First-principles data

HSE06@PBE run on β-Ge₃N₄, (0001) slab, 4.6 Å film finished: theoretical band gap Eg = 1.6 eV
GGA-PBEsol run on HfZr₂Si₃N₈ [P1, triclinic] finished: average bond length from Hf to its 4 closest atoms = 2.087 Å
GGA-PBEsol run on TiSnSe [P3m1], (11-20) surface, 8.4 Å film finished: average DOS within approximately ±0.2 eV of the Fermi level = 0.839 states/eV per atom
GGA-PBEsol run on FeSb2 [Pnnm], (001) surface, 6.2 Å film (remark: doubtful) finished: workfunction = 4.3 eV
HSE06@PBE run on GaAlO₃ [Cm, monoclinic], P_O center (next to 1 Al and 2 Ga), 8.33% P (remark: doubtful) finished: theoretical largest energy gap near the Fermi level = 1.667 eV [expt.: GaAlO3 (alloy, R-3c): band gap = 6.45 eV (film, XPS energy-loss onset)]
PET-OMAD-S+D3(BJ) (machine-learned potential) run on In₂SeS [R3m, rhombohedral] finished: V/N = 26 Å³/atom
MACE-MPA-0+D3(BJ) (machine-learned potential) run on ZrTi3Se8, sheet finished: formation energy from the elements = -1.1 eV atom⁻¹
GGA-PBE run on RuCo₅ [P2/m, monoclinic], (001) slab, 18.6 Å film finished: surface energy γ = 2.2 J/m²
DFT-LDA run on KFe₂As₂ [I4/mmm, tetragonal] finished: cell length a = 3.677 Å, lattice parameter c = 13.41 Å [expt.: a = 3.842, c = 13.861 Å (ThCr2Si2 type, X-ray diffraction)]
GGA-PBE run on B20 MnGe, (001) slab, 4.8 Å film finished: net magnetization = 1.4 μB/atom
HSE run on Hg₂As₃I [C2/c, monoclinic], (001) slab, 4.2 Å film finished: theoretical band gap Eg = 2.0 eV
r²SCAN run on HfSiO₄ [F4̄3m, cubic], (110) slab, 11.7 Å film finished: EA = 4.5 eV
GGA-PBEsol run on CoNiGe2Si2 [R-3m], (11-20) surface, 5.8 Å film finished: theoretical band gap Eg = 0.0 eV
SevenNet-0 (machine-learned potential) run on Mg₄SiGe [P4/mmm, tetragonal], neutral Mg_Si center, 24-atom cell, from the pure elements finished: formation enthalpy = 1.8 eV
rev-vdW-DF2 run on alpha-SnO [P4/nmm, tetragonal] finished: V/N = 18 Å³/atom [expt.: volume = 18.13 Å³/atom (296 K, diffraction)]
r²SCAN+rVV10 run on LaYGeI₂ [P2/m, monoclinic] finished: formation energy from the elements = -1.6 eV atom⁻¹
r²SCAN run on HfVTe₄ [P2/m, monoclinic], freestanding sheet, 2 layers finished: workfunction = 5.1 eV
LAK run on Y₂In₂Ga₃AlN₈ [Pm, monoclinic] finished: hole eff. mass (directional harmonic avg.) = 0.880 m_0
GGA-PBE run on SnSi₇C₈ [R3m, rhombohedral], B_C center (site 7 of 8), 4.17% B finished: theoretical largest energy gap near the Fermi level = 0.992 eV, theoretical gap between the highest occupied and lowest unoccupied levels = 0.000 eV
PBE0@PBE run on quartz (SiO₂) [P3₂21, trigonal], (0001) slab, 7.3 Å film finished: E_vac − E_VBM = 10.2 eV [expt.: SiO2 (amorphous): ionisation energy = 9.4 eV]
SevenNet-0+D3(BJ) (machine-learned potential) run on Sn₃GeS₄Se₄ [P3̄m1, trigonal], neutral V_Sn center (next to 3 S and 3 Se), 36-atom cell, from the pure elements (remark: doubtful) finished: formation enthalpy = 2.0 eV
GGA-PBE run on Ge₃Sn₂SiN₈ [Pm, monoclinic] finished: CBM effective mass = 0.21 m_0
GGA-PBE run on CoAgCuIn [P3m1, trigonal] finished: net magnetization = 0.4 μB/atom
GGA-PBE run on CdH₂ [Fm3̄m, cubic], (111) slab, 14.6 Å film (remark: doubtful: it includes the strain energy of another functional's geometry) finished: surface energy γ = -0.2 J/m²
DFT-LDA run on YLuCl6 [C2], sheet, 4 layers finished: EA = 3.8 eV
GGA-PBE run on Cd₂Hg₂S₃Se [Pmm2, orthorhombic] finished: bulk modulus B = 50 GPa
GGA-PBEsol run on Cd6S5Te [P3m1], Li substituting for Cd (site 4 of 6), 16.7% Li (remark: doubtful) finished: lattice parameter c = 20.68 Å, average distance from the impurity site to the 4 nearest atoms = 2.475 Å, ΔV_atom/V_atom = -2.449 %
r²SCAN run on hcp La, (0001) slab, 8.9 Å film finished: surface energy γ = 0.8 J/m²
GGA-PBEsol run on Sb₃GaSe₄Te₂, freestanding sheet (remark: doubtful) finished: E_vac − E_VBM = 4.8 eV
GGA-PBE run on ST12 Ge, (001) slab, 5.4 Å film, hydrogen-capped finished: z_max − z_min of the non-H nuclei in the slab = 3.998 Å, smallest separation between two non-hydrogen atoms = 2.442 Å
DFT-LDA run on lautite (CuAsS) [Pnma, orthorhombic] (remark: doubtful: it includes the strain energy of another functional's geometry) finished: formation energy from the elements = -0.2 eV atom⁻¹ [expt.: formation enthalpy = -64.3 kJ/mol (at 298 K, by electromotive force measurements)]
MEAM (force field) run on PdAl [P213] finished: V/N = 14 Å³/atom